Compound  Symmetry  Case  Theory  Remark  Result  experiment
TlSbO3  C2/m  -  r2SCAN+rVV10  -  mean atomic volume 18 Å³ per atom  TlSbO3 (P6322): volume 17.40 Å³/atom (diffraction)
LaPd2Si(011)  No. 62  -  r2SCAN  -  E_vac − EF 2.3 eV  -
AuAcO2  No. 166  -  r2SCAN+rVV10  -  formation energy -2.3 eV atom⁻¹  -
ScAg (B2) with the Ag-richness parameter set to 0.1  -  -  PBE surface energies in the Wulff construction  -  area fraction of {100} facets 10.6 %  -
PrCo2Ga6  No. 123  -  r2SCAN  4f moments left out  largest local moment 1.12 μB; magnetization 0.13 T; modulus of the electron spin polarization P(EF) 5 %; energy of the lowest non-ferromagnetic order relative to the ferromagnetic state 11.8 meV per magnetic atom  -
Mn7Al10Pb2  No. 129  -  r2SCAN  -  formation energy -0.2 eV atom⁻¹  -
Li–O pair in the 4 nm Ga24In12N36 layer  -  -  HSE06 multiphonon and radiative capture coefficients in Shockley-Read-Hall statistics  -  log₁₀ of the Shockley-Read-Hall (SRH) carrier lifetime -6.90 s  -
SrB2S4  No. 148  -  a calculation of Ce³⁺'s light (PBEsol ΔSCF and a learned potential's force constants)  -  bandwidth of each component of the Ce³⁺ emission doublet at 300 K 226 meV  -
RbSiN2H(010)  No. 64  -  r2SCAN+rVV10  -  VBM depth below vacuum 2.3 eV  -
Pd(100) exposed to Au at a flux of 0.003 ML/s at 290 K  -  -  VASP (PBE)  -  adatom diffusion barrier on a flat terrace 0.601 eV; energy barrier for descending a step 0.497 eV; log₁₀ of the surface density of islands in 1/cm² 12.63; fraction of the seed layer still exposed at 1 ML 3.18 %; atoms incorporated in the seed via site exchange 0.0 %  -
LaNi2Ge2  No. 139  -  PBEsol  -  ρ 7.90 g/cm3; density of states at the Fermi level 0.84 per eV per atom  -
ZnAl2O4 spinel  -  ion: O, by: vacancy, directions: 1  PBEsol (on a learned potential's structures, which DFT didn't relax again where its forces were small, with any size correction from that potential's own relaxations)  -  Em(V_O) 1.41 eV  -
orthorhombic PbCl2  -  -  r2SCAN+rVV10  -  formation energy -1.5 eV atom⁻¹  formation enthalpy -359.4 kJ/mol (C23, 298.15 K)
NaLaS2  No. 10  -  PBEsol  -  computed direct gap Eg^dir 1.89 eV  -
MgTiN2(10-14)  No. 166  -  r2SCAN  -  γ_surf 1.2 J m-2  -
Pt3In/Ir(111), 170 °C, 10000 Pa  -  -  VASP (RPBE)  -  lowest energy of exchange with the subsurface layer 0.84 eV; activation energy of the reaction between O and H atoms 0.94 eV; ΔE‡(OH + H) 0.69 eV; base-10 logarithm of the cleaning time in seconds -1.23  -
Na3YH2O2  No. 166  -  r2SCAN  -  formation energy -1.7 eV atom⁻¹  -
YNpMg2Ni8  No. 160  -  r2SCAN  -  mean atomic volume 14 Å³ per atom  -
H–Si–CH2–Si–F dimer under +1% strain  -  -  r2SCAN ΔSCF with a full core hole  -  2p core-level shift (CLS) of the left silicon atom 0.40 eV; Si 2p core-level shift of the right atom 1.30 eV  -
ZrPS  No. 71  -  PBE  -  net magnetic moment μ 0.0 μB per atom  -
10^20.7 cm⁻³ Nb-doped MoS2 from growth at 700 °C and anion share 0.7  -  -  Ours   (r2SCAN)  -  log₁₀(p/cm⁻³) 20.70; acceptor ionisation energy 0.0980 eV; log10 dopant solubility [cm^-3] 20.52; supersaturation of the dopant 0.105 eV  -
Li2BaI4  No. 125  -  r2SCAN+rVV10  -  ρ 4.27 g/cm3; energy relative to competing phases 21 meV/atom; E_coh 3.27 eV atom⁻¹  -
CaNi2As2  No. 139  -  r2SCAN+rVV10  -  net magnetic moment μ 0.0 μB per atom  -
ZrO2: monoclinic ZrO2 with 1 Nb added, and 1 O and 1 Zr removed, in charge state +1, structure 13daff  -  -  Ours   (PBEsol)  -  energy relative to the initial configuration -0.29 eV  -